Simulation summary

According to DFT-r2SCAN, orthorhombic Ca₆PdSb₂Au₃ [Immm, no. 71] has a DOS within ~0.4 eV of EF of 0.285 states/eV per atom, a highest Γ-point phonon frequency of the simulation cell of 213.2 cm^-1 and an E_mix (ref. Ca₂PdAu and Ca₂SbAu, both Fm3̄m) of 7.897 meV atom⁻¹.

At the DFT (LDA) level, SnCu [R-3m] shows a DOS within ~0.2 eV of EF of 0.351 states/eV per atom and an energy per atom referenced to the P63/mmc structure of 198.8 meV atom⁻¹.

At the PET-MAD-S 1.6 (machine-learned potential) level, monoclinic Mg₂ZnC₃N₆ [C2/m, no. 12] shows a shear sound speed (polycrystalline) of 3.744 km s⁻¹ and a θD from the mean sound velocity of 565.4 K.

When unstrained ZnO (P63mc) is measured, the highest zone-centre phonon is 551.7 cm⁻¹ (single crystal, 10 K, inelastic neutron scattering). According to PBEsol0, cubic ZnO [F4̄3m, no. 216] (ε_[001] = -1.2%, uniaxial) (remark: without LO-TO splitting) has a highest-frequency Γ mode without LO–TO splitting of 412 cm^-1.

According to TASK, rhombohedral FeInF₆ [R3̄, no. 148] (remark: not the ground state) has a maximum spin magnetic moment on a single atom of 4.401 Bohr magnetons.

At the PET-OMAD-S+D3(BJ) (machine-learned potential) level, tetragonal LiBa₄CuC₂O₁₀ [I4̄2m, no. 121] (remark: without LO-TO splitting) shows a highest-frequency Γ mode without LO–TO splitting of 1432 cm^-1.

At the rVV10 level, rhombohedral Ti₃SeS₅ [R3, no. 146] (fixed Zr₃SeS₅ cell) (remark: without LO-TO splitting) shows a highest-frequency Γ mode without LO–TO splitting of 276 cm^-1.

When LaAlGe (body-centred tetragonal, I41md) is measured, the highest zone-centre phonon is 353 cm⁻¹ (single crystal, 300 K, polarised Raman). According to DFT-HSE06, hexagonal LaAlGe [P6̄m2, no. 187] (remark: without LO-TO splitting) has a highest-frequency Γ mode without LO–TO splitting of 356 cm^-1.

According to SevenNet-l3i5 (machine-learned potential), trigonal PbV₂O₆ [P3̄1m, no. 162] (remark: without LO-TO splitting) has a highest-frequency Γ mode without LO–TO splitting of 709 cm^-1.

According to rVV10, trigonal Sn₂GeSSe₅ [P3m1, no. 156] has a lowest zone-center optical phonon frequency (negative if imaginary) of 19.04 cm^-1.

According to SevenNet-l3i5+D3(BJ) (machine-learned potential), Ba2OsBiO6 [R-3] (at 3 GPa) (remark: not the ground state) has a lowest zone-center optical phonon frequency (negative if imaginary) of 52.92 cm^-1.

According to DFT-HSE06, orthorhombic CaAg₂La [Immm, no. 71] has a DOS within ~0.4 eV of EF of 0.635 states/eV per atom and a highest Γ-point phonon frequency of the simulation cell of 167.0 cm^-1.

According to DFT-r2SCAN, rhombohedral In₄NPAs₂ [R3m, no. 160] (ε = +2% along [11̄00], all other strain components zero) has a DOS within ~0.2 eV of EF of 0.077 states/eV per atom, a ΔE vs. the undeformed cell of 3.029 meV atom⁻¹ and a uniaxial stress σ (positive in tension) of 1.944 GPa.

At the DFT-PBEsol level, monoclinic La₂Ag₂O₅ [C2/m, no. 12] ((100) biaxial strain, ε = -1.5%) shows a DOS within ~0.2 eV of EF of 0.286 states/eV per atom and an average in-plane stress (tensile positive) of -3.253 GPa.

According to DFT-HSE06, orthorhombic CSiGe₂ [Pmm2, no. 25] has a calculated bandgap energy of 0.00 eV.

At the PET-OMat-S (machine-learned potential) level, monoclinic Sc₂Te₃ [P2₁/m, no. 11] (remark: without LO-TO splitting) shows a highest-frequency Γ mode without LO–TO splitting of 259 cm^-1.

At the DFT-r2SCAN level, trigonal CdZn₅S₃Se₃ [P3m1, no. 156] shows a cell volume per atom of 22.1 Å³/atom.

According to DFT-r2SCAN, orthorhombic PbSi₃CGe₃ [Pmm2, no. 25] ((100) biaxial strain, ε = +2.4%) (remark: without LO-TO splitting) has a highest-frequency Γ mode without LO–TO splitting of 703 cm^-1.

According to DFT-PBEsol, cubic ZrIrCuAl [F4̄3m, no. 216] (remark: without LO-TO splitting) has a highest-frequency Γ mode without LO–TO splitting of 266 cm^-1.

At the DFT-PBEsol level, Co3Cu [I4/mmm] (remark: without LO-TO splitting) shows a highest-frequency Γ mode without LO–TO splitting of 273 cm^-1.

According to HSE03, hexagonal Hf₄AuC₂S [P6̄m2, no. 187] has a cell volume per atom of 15.7 Å³/atom.

At the PET-OMat-S (machine-learned potential) level, tetragonal RbMgP [P4/nmm, no. 129] shows a lowest zone-center optical phonon frequency (negative if imaginary) of 70.25 cm^-1, a lattice thermal conductivity (κxx + κyy + κzz)/3 at 300 K of 2.782 W/(m·K), a lattice thermal conductivity κ⊥ (normal to c) at 300 K of 3.700 W/(m·K), a lattice contribution to the c-axis thermal conductivity at 300 K of 0.947 W/(m·K) and a mean κ_lat of the monoisotopic crystal at T = 300 K of 2.815 W/(m·K).

In experiments on TaN (ε, hexagonal B35), the resistivity is 128 μΩ cm. At the DFT-r2SCAN level, TaN [Cmcm] shows a bulk resistivity at room temperature of 20.2 μΩ·cm.

According to DFT-r2SCAN, cubic LaCd₂ [Fd3̄m, no. 227] has a cell volume per atom of 26.1 Å³/atom.

According to DFT (LDA), orthorhombic Na₂ZnSiS₂Se₂ [Fmm2, no. 42] ((010) biaxial strain, ε = -1.2%) has a cell volume per atom of 22.7 Å³/atom.

At the optB88-vdW level, rhombohedral Ca₂Cu₃Sn [R3̄m, no. 166] (remark: doubtful: it includes the strain energy of another functional's geometry) shows a formation energy per atom of -0.28 eV per atom.

At the DFT-r2SCAN level, rhombohedral Sr₄Te₃ [R3̄m, no. 166] (at 1 GPa) shows a (V − V0)/V0 of -3.403 %.

According to rev-vdW-DF2, cubic YbNi₄Cd [F4̄3m, no. 216] has a cell volume per atom of 13.8 Å³/atom.

According to DFT-r2SCAN, monoclinic ordered Hg₀.₅Cd₀.₅S [Cm, no. 8] (remark: without LO-TO splitting) has a highest-frequency Γ mode without LO–TO splitting of 292 cm^-1.

At the DFT-HSE06 level, tetragonal Cu₂MgGeSe₄ [I4̄2m, no. 121] shows a calculated minimum direct band gap of 1.308 eV and a hole conductivity effective mass (directional harmonic mean) of 0.349 m0.

According to GAM, Ca2TlIO6 [R3] has a lowest zone-center optical phonon frequency (negative if imaginary) of 68.25 cm^-1.

At the DFT-r2SCAN level, orthorhombic In₂Ga₂AlP₅ [Imm2, no. 44] shows a calculated density of 4.092 g/cm³, a mean NN distance of 2.401 Å, a cell length a of 3.977 Å, a unit-cell edge length b of 19.91 Å, a c of 5.646 Å and an average distance d_avg from Ga to the 4 nearest atoms of 2.382 Å.